DFT results

When Rh2O3(II)-type In2O3 ((100) plane strained biaxially by -1.5%, remaining dimensions unchanged) is calculated with GGA-PBE, the theoretical bandgap energy is 0.93 eV. Experimentally, unstrained In2O3 (Ia-3) has a band gap of 2.7 eV.
We ran GGA-PBEsol on CaAgGaSb2 in P3m1 (-0.5% (10-10) biaxial strain) and found that its theoretical bandgap energy is 0.00 eV.
When KLiNb2O6 in R32 (under 16 GPa pressure) is calculated with GGA-PBE, the theoretical bandgap energy is 2.19 eV.
We ran r²SCAN on rock-salt InN (+1.5% uniaxial deformation along [001], cell otherwise fixed) and found that its theoretical bandgap energy is 0.27 eV. Experimentally, unstrained InN (wurtzite, P63mc) has a band gap of 0.69 eV (298 K).
When Al2PAs in P-4m2 (using the Ga2PAs cell parameters) is calculated with GW (G0W0@PBE), the theoretical bandgap energy is 1.89 eV.
We ran GLLB-SC on PbSbAsO6 in P312 ((0001) plane strained biaxially by +2%, remaining dimensions unchanged) and found that its theoretical bandgap energy is 3.07 eV.
When Zr3Sn3N8 in R3 is calculated with BLYP, the theoretical bandgap energy is 1.07 eV.
We ran LDA on NbWS4 in P-6m2 (using the NbWSe4 cell parameters) and found that its theoretical bandgap energy is 0.00 eV.
We ran GGA-PBE on Ti2CdSi in Pmmm (shear strain of +1.8% between the [010] and [100] directions) and found that its theoretical bandgap energy is 0.00 eV.
We ran HSE06@PBE on trigonal LiNbO3 (under uniaxial strain of -1% in the [11-20] direction) and found that its theoretical bandgap energy is 5.45 eV. Measurements on unstrained LiNbO3 (R3c) find an optical gap of 3.83 eV (optical absorption).
We ran mBJ on RhCo3Si4 in R3 ((0001) plane strained biaxially by +2.4%, remaining dimensions unchanged) and found that its theoretical bandgap energy is 0.00 eV.
When alpha-GeTe (-2.4% (0001) biaxial strain) is calculated with GGA-PBE, the theoretical bandgap energy is 0.34 eV. As measured, unstrained GeTe (R3m) has an optical gap of 0.5 eV.
When AlN in P63/mmc is calculated with HSE06, the theoretical bandgap energy is 2.88 eV. As measured, AlN (wurtzite, P63mc) has a band gap of 6.2 eV (300 K, direct).
When Cd5S3SeTe in Imm2 (under 8 GPa pressure) is calculated with mBJ, the theoretical bandgap energy is 1.91 eV.
We ran GGA-PBE on Pt2NCl in P4_2 (using the Pd2NCl cell parameters) and found that its theoretical bandgap energy is 0.00 eV.
We ran PW91 on PbAl2ZrO6 in Imm2 and found that its theoretical bandgap energy is 2.31 eV.